| Crystal | Symmetry | Case | Method | Theoretical Eg (direct) [eV] | lab value |
|---|---|---|---|---|---|
| h-BN | P63/mmc | -3% biaxial strain in the (0001) plane, other dimensions held | GW (G₀W₀@PBE) | 5.503 | BN (hexagonal (layered), P63/mmc): smallest direct gap = 6.42 eV (film, 300 K, photocurrent excitation spectroscopy) |
| InAlO3 | P63/mmc, hexagonal | - | HSEsol | 4.258 | - |
| PbTi2SnO6 | P4/mmm, tetragonal | at 4.5 GPa | B3LYP | 2.642 | - |
| MgCd4S3Se2 | Cm | - | PBE0@PBE | 1.589 | - |